compound, space group, system, experimental value, method, remark, result
beta-GeS2, P2_1/c, -, "a = 6.695, b = 16.037, c = 11.423 Å (monoclinic layered, single crystal, 300 K, single-crystal X-ray diffraction, on the paper's own axes)", rVV10, -, a 6.805 Å; b-axis lattice constant 16.347 Å; c 11.183 Å; lattice angle β 91.31 °
elpasolite AgCs2SbCl6, -, -, -, vdW-DF-cx, -, calculated E_g 1.21 eV
orthorhombic ZnGeN2, Pna21, on the r2SCAN structure, band gap = 3.3 eV (orthorhombic), CAM-B3LYP, -, calculated direct gap E_g^dir 6.30 eV
Bi2CdS4, C2/m, -, "a = 13.12, b = 3.986, c = 14.623 Å (single crystal, 296.2 K, single-crystal X-ray diffraction, on the paper's own axes)", r2SCAN, -, a 13.144 Å; b-axis lattice constant 3.995 Å; c 14.911 Å; lattice angle β 115.95 °
Ba3Tb2P4S16, Pbcn, -, -, RPBE, -, formation energy from the elements -1.14 eV atom⁻¹
half-Heusler ZnLiN, -, -, band gap = 1.91 eV (at an unstated temperature), HSE06, -, calculated E_g 1.88 eV
monticellite (MgCaSiO4), -, -, "a = 11.11, b = 6.389, c = 4.828 Å (diffraction, on the paper's own axes)", PBE0, -, a 11.126 Å; b-axis lattice constant 6.365 Å; c 4.816 Å
B2 RhHf, -, -, a = 3.227 Å (experimental value quoted from Pearson's Handbook), PBE, -, a 3.274 Å
Ho2Ba3P4S16, Pbcn, -, "volume = 24.58 Å³/atom (293 K, diffraction)", r²SCAN+D3, -, V/N 24.5 Å^3/atom
BaMn2P2 (barium manganese phosphide), I4/mmm, -, -, HSE06, -, calculated direct gap E_g^dir 1.37 eV
KSb5S8, Pc, -, optical gap = 1.82 eV (crystalline), PBE0, -, calculated direct gap E_g^dir 3.05 eV
fcc Ca, Fm-3m, -, "longitudinal speed of sound = 4.39 km/s, transverse speed of sound = 2.49 km/s, Debye temperature = 230 K (fcc)", LAK, -, longitudinal wave velocity v_l 4.58 km s⁻¹; v_T 2.55 km s⁻¹; T_D 229 K
tetragonal FeTe, P4/nmm, -, -, r²SCAN+D3, D3 may have made this false, formation energy from the elements -0.15 eV atom⁻¹
Cs2MgSn3Se8 (cesium magnesium tin selenide), P2_12_12_1, geometry from r2SCAN plus rVV10 nonlocal correlation, band gap = 1.92 eV (orthorhombic), HSE06, it relaxed far from the starting structure, calculated E_g 2.15 eV
Cs2SnP2Se6, P21/c, on the r2SCAN+rVV10 structure, band gap = 2.06 eV (monoclinic), G0W0@r²SCAN, -, calculated E_g 3.29 eV
LiIO3, P6_3, -, band gap = 4.43 eV (experimental indirect gap at room temperature), PBE+D3, -, calculated E_g 3.42 eV
K2MgC2O6, R-3m, -, -, BEEF-vdW, -, V/N 12.9 Å^3/atom
EuMnO3 (europium manganese oxide), Pnma, -, -, PBEsol, -, effective isotropic shear modulus μ 75.6 GPa; aggregate Young's modulus 197 GPa; aggregate Poisson's ratio 0.302; stiffness matrix element C11 240 GPa; stiffness matrix element C12 102 GPa; stiffness matrix element C13 121 GPa
chalcopyrite GaCuTe2, I-42d, -, formation enthalpy = -168.2 kJ/mol, PBE, -, formation energy from the elements -0.28 eV atom⁻¹
Nb2CAs MAX phase, -, -, "bulk modulus = 224 GPa (295 K, synchrotron X-ray diffraction in a diamond anvil cell to 41 GPa)", r²SCAN+D3, -, bulk modulus B 223 GPa
defect chalcopyrite In2HgTe4, -, -, -, revPBE, -, formation energy from the elements -0.30 eV atom⁻¹
Ce-Rh compound CeRh3, Pm-3m, -, volume = 16.28 Å³/atom (diffraction), HSEsol, -, V/N 15.7 Å^3/atom
anglesite (PbSO4), -, -, "a = 8.48 Å (synchrotron powder XRD, on the paper's own axes)", HSE06+D3, D3 may have made this false, a 8.555 Å; b-axis lattice constant 5.443 Å; c 7.022 Å
Ga2Sn2S5 (gallium tin sulfide), Pna2_1, -, volume = 23.33 Å³/atom (diffraction), HSE06+D3, -, V/N 22.4 Å^3/atom